Calculations on hydrogen at an interstitial site in hexagonal TaAlN2 (space group P63/mmc, hexagonal) with r2SCAN meta-GGA yield a binding energy E_b of one inserted H atom of -2.23 eV, a relaxation volume Ω_rel of an interstitial hydrogen atom of 3.8 Å³ and a Δμ_tot of the cell upon incorporation of a single H atom of 0.00 μB.
With the study of adsorption in HSE06+D4 (starting from r2SCAN's structures), we obtain for the (10-110) surface of Ti5CN4 (space group R-3m) a HSE06+D4 adsorption energy of hydrogen of 0.09 eV, a HSE06+D4 adsorption energy of chlorine of -1.77 eV and an E_ads(H) − E_ads(Cl) (HSE06+D4) of 1.86 eV.
Calculations on rhombohedral ScNa3F6 (space group R-3, rhombohedral) with HSE06 hybrid DFT yield a calculated minimum direct band gap of 9.26 eV.
Calculations on tetragonal GaCuSiTe4 (space group I-4, tetragonal) with HSE06 hybrid DFT yield a calculated energy band gap of 1.49 eV.
With r2SCAN meta-GGA, we obtain for trigonal Ga3InZrHf9C6Sb (space group P3m1, trigonal) a V/N of 16.3 A^3/atom.
With DFT (PBEsol), we obtain for monoclinic Hf8YNaC2N8 (space group P2/m, monoclinic) a V/N of 12.0 A^3/atom.
With r2SCAN meta-GGA, we obtain for MgVSi2O6 (space group C2/c) a calculated energy band gap of 2.00 eV.
Calculations on cubic PdAsP (100) (space group P213, cubic) with r2SCAN meta-GGA yield an adsorption energy of intact H2S (r²SCAN) of -0.48 eV.
With PBEsol, at the ground state's structure, we obtain for monoclinic Gd2LiSiB3O10 (space group P21, monoclinic) an estimated depth of the Ce³⁺ 5d level below the conduction band edge of 1.06 eV.
Calculations on rhombohedral TiHfCN (space group R3m, rhombohedral) with r2SCAN meta-GGA yield a formation energy from the elements of -1.49 eV atom⁻¹.
Calculations on rhombohedral Ni15Hf3Mg3Si7 (space group R3m, rhombohedral) with r2SCAN meta-GGA yield a density ρ of 7.84 g/cm3, a decomposition energy (negative if stable) of 59 meV/atom, an atomization energy per atom of 5.13 eV atom⁻¹ and a total density of states (TDOS) at E_F of 0.51 per eV per atom.
Calculations on triclinic Ba4Ni3CrP8O28 (space group P1, triclinic) with r2SCAN+U yield a formation energy from the elements of -2.65 eV atom⁻¹.
Calculations on the (010) surface of Rb4BaCaH8 (space group Pmna) with r2SCAN meta-GGA yield a surface energy per unit area of 0.23 J/m².
Calculations on Rb4Hf2B7N7F12 (space group P3) with r2SCAN meta-GGA yield a V/N of 15.2 A^3/atom.
With r2SCAN meta-GGA, we obtain for orthorhombic CuNiSb2 (space group Pmma, orthorhombic) a density ρ of 8.32 g/cm3, a decomposition energy (negative if stable) of 41 meV/atom, an atomization energy per atom of 3.51 eV atom⁻¹ and a total density of states (TDOS) at E_F of 0.49 per eV per atom.
Calculations on NaCe2Y5Th2N10 (space group P3m1) with r2SCAN meta-GGA yield a density ρ of 7.15 g/cm3, a decomposition energy (negative if stable) of 77 meV/atom, an atomization energy per atom of 6.16 eV atom⁻¹ and a total density of states (TDOS) at E_F of 0.19 per eV per atom.
With HSE06 hybrid DFT, we obtain for CuMgPS4 (space group I-4) a calculated minimum direct band gap of 3.57 eV.
With r2SCAN+U with independent particles and HSE06's gap, where absorption reaches 1 per μm, we obtain for rhombohedral CoZr4As6O24 (space group R-3, rhombohedral) (gap: HSE06, wavelength: 589, thickness: 500) (remark: 0.89 eV above the gap) an E(α = 1 μm⁻¹) of 6.04 eV.
Calculations on monoclinic GaAsO4 (space group P21/c, monoclinic) with r2SCAN meta-GGA yield a bulk modulus K of 103 GPa.
Calculations on hexagonal MoTa7N8 (space group P-6, hexagonal) with r2SCAN meta-GGA yield a net spin moment of 0.00 Bohr magnetons per atom.
Calculations on trigonal InSiSe3 (space group P-31m, trigonal) with r2SCAN+rVV10 yield a V/N of 25.0 A^3/atom.
Calculations on tetragonal Cu2NaSbSe4 (space group I-42m, tetragonal) with r2SCAN+rVV10 yield a formation energy from the elements of -0.39 eV atom⁻¹.
Calculations on rhombohedral RuZrRhScTe2 (space group R3m, rhombohedral) with r2SCAN meta-GGA yield a net spin moment of 0.00 Bohr magnetons per atom.
Calculations on a neutral Ge vacancy in KCu3Ge4Si3S12 (space group P-43n) (Ge-rich) with r2SCAN+rVV10 yield a defect formation enthalpy ΔH_f of 1.99 eV.
Calculations on β-VTeO4 (space group P21/c) with r2SCAN meta-GGA yield a V/N of 13.5 A^3/atom. In the lab, VTeO4 (P21/c) shows a volume of 13.41 Å³/atom (diffraction).
With r2SCAN+rVV10, we obtain for monoclinic VCuTl2Se4 (20-1) (space group C2, monoclinic) a surface energy per unit area of 0.23 J/m².
Calculations on tetragonal BeBaSi2S6 (space group I4/mcm, tetragonal) with r2SCAN+rVV10 yield a V/N of 24.4 A^3/atom.
Calculations on orthorhombic ZnHf3O (130) (space group Cmcm, orthorhombic) with r2SCAN meta-GGA yield a surface energy per unit area of 1.74 J/m².
Calculations on monoclinic CdHg2Se3 (space group Cc, monoclinic) with HSE06 hybrid DFT yield a calculated minimum direct band gap of 0.37 eV.
Calculations on orthorhombic Bi4Pb3Pd3 (space group Fmmm, orthorhombic) with r2SCAN+rVV10 yield a G of 15 GPa and an elastic modulus of 41 GPa.
With r2SCAN+rVV10, we obtain for MgHg10TcTe4S8 (space group P1) a bulk modulus K of 51 GPa.
With HSE06, on the structure from r2SCAN+rVV10, of the electrons alone, at long wavelengths, we obtain for HgV2O6 (space group P-1) a refractive index n (HSE06) of 2.125 and an optical birefringence from the HSE06 hybrid functional of 0.352.